DFT results

Within HSE06, CaCdZnS3 (space group P3m1) (+2% biaxial strain in the (0001) plane, other dimensions held) is found to have a calculated band gap of 2.33 eV.

CuAlCl4 (space group P2/m) (+2.4% uniaxial strain along [100], other dimensions held) was studied in LDA, where its calculated band gap equals 1.65 eV. In experiments on unstrained CuAlCl4 (P-42c), the optical gap is 4.3 eV (powder, diffuse reflectance edge).

SnGeO4 (space group P-3m1) (+2% biaxial strain in the (0001) plane, other dimensions held) was studied in HSE06, where its calculated band gap equals 2.53 eV.

Within HSE06@PBE, ordered Si2.25Ge0.75N4 (space group P1) (-1.5% biaxial strain in the (100) plane, other dimensions held) is found to have a calculated band gap of 5.62 eV.

CNTi2 (space group P4/mmm) (+3% biaxial strain in the (001) plane) was studied in LDA (VWN), where its calculated band gap equals 0.00 eV.

Within GLLB-SC, CdO2Sn (space group P4/nmm) (at 1 GPa) is found to have a calculated band gap of 1.63 eV.

La2O3 (space group P6/mmm) (started as P321) was studied in r²SCANh+D4, where its calculated band gap equals 2.68 eV. Experiment gives La2O3 (P-3m1) a band gap of 5.4 eV.

ZrTiO4 (space group F-43m) was studied in GW (G0W0 from PBE), where its calculated band gap equals 6.23 eV. Measurements on ZrTiO4 (alloy, Pbcn) find a band gap of 3.65 eV (diffuse reflectance at room temperature).

Within HSE03, α-SnS (space group Pnma) (remark: doubtful: the k-points may have missed a band edge, or a crossing of bands) is found to have a calculated band gap of 1.24 eV. Experiment gives SnS (Pnma) a band gap of 1.1 eV.

Within AM05, Ti3VSi2Ge2 (space group Pmmm) (at 8 GPa) is found to have a calculated band gap of 0.00 eV.

Ag3SI (space group R3) was studied in WC, where its calculated band gap equals 0.41 eV. In experiments on Ag3SI (β, Pm-3m), the optical gap is 1.11 eV (298 K, annealed, photoacoustic spectroscopy).

Ga4AlAs5 (space group Imm2) (+1.5% uniaxial strain along [010]) was studied in PBEsol, where its calculated band gap equals 0.57 eV. In the lab, Al0.2Ga0.8As (alloy, F-43m) shows a band gap of 1.7 eV (film, host layers of quantum well solar cell).

matlockite (ClFPb) (space group P4/nmm) (at 4 GPa) was studied in PBE0@PBE, where its calculated band gap equals 5.14 eV. When ClFPb (P4/nmm) at ambient pressure is measured, the band gap is 5.2 eV (single crystal, reflection spectroscopy).

Within PBEsol, BiN3Sc2 (space group Immm) is found to have a calculated band gap of 0.48 eV.

Ge2O8SiSn (space group Pmm2) was studied in PBEsol, where its calculated band gap equals 1.74 eV.

Within PBE, BO3Y (space group R-3c) is found to have a calculated band gap of 3.39 eV.